Calculated properties

Compound & Symmetry & System & Method & Remark & Result & measured \\
\hline
Ge$_{2}$SbGaS$_{5}$ & P3m1 & - & vdW-DF-C09 & - & volume 20.5 Å³ per atom & - \\
GaAl$_{3}$PAs$_{3}$ & Cm & +1.6% uniaxial strain along [010], other dimensions held & SCAN & - & calculated smallest direct gap 1.635 eV & - \\
Y$_{2}$ScAlN$_{4}$ & R-3m & +1% biaxial strain in the (10-10) plane & r2SCAN & - & energy relative to the unstrained cell 2.753 meV/atom; mean in-plane stress, positive in tension 3.536 GPa & - \\
ZrSnS2Se2 & - & sheet & r2SCAN & doubtful: it includes the strain energy of another functional's geometry & formation energy -0.98 eV per atom & - \\
FeCoPdNi & Pmmm & -1.5% biaxial strain in the (100) plane & CHGNet 0.3.0 (machine-learned potential) & - & energy relative to the unstrained cell 0.972 meV/atom; mean in-plane stress, positive in tension -0.840 GPa & - \\
LaVO3 & Pm-3m & at 2 GPa & SCAN & - & calculated band gap 0.00 eV & LaVO3 (Pnma) at ambient pressure: band gap 1.1 eV (optical spectroscopy) \\
AgScV$_{2}$O$_{6}$ & P4/mmm & - & PBEsol & - & volume 10.4 Å³ per atom & - \\
Mn3NiN & Pm-3m & - & LDA & - & volume 9.5 Å³ per atom & - \\
antifluorite Li$_{2}$Se & - & - & HSE06@PBE & - & calculated smallest direct gap 4.418 eV & - \\
Fe2W & P63/mmc & - & EAM (force field) & - & volume 12.8 Å³ per atom & - \\
Hf$_{3}$Ti$_{2}$MoN$_{6}$ & Pm & -0.8% biaxial strain in the (010) plane & revTPSS & - & density of states within about 0.4 eV of the Fermi level 0.372 states/eV per atom & - \\
TaNbCo4 & R-3m & spins alternating (11-20) planes & PBEsol & - & density 11.49 g/cm³; mean distance to the nearest neighbour 2.485 Å & - \\
FeSbS$_{4}$ & Cm & +2.25% shear strain between [010] and [001] & LDA & - & magnetic moment 0.00 μB per atom & - \\
Se$_{5}$S & P1 & - & r²SCAN+D3(BJ) & doubtful & lattice constant a 4.307 Å & - \\
HfVTi$_{2}$O$_{8}$ & Cmmm & -0.8% uniaxial strain along [100] & vdW-DF-C09 & - & largest spin moment on one atom 0.828 μB & - \\
ordered Mg$_{0.5}$Zn$_{0.5}$O & R-3m & -3% uniaxial strain along [0001] & PBEsol & - & lowest optical phonon at the zone centre (negative if imaginary) 179.8 cm⁻¹; mean electronic relative permittivity 4.011 & - \\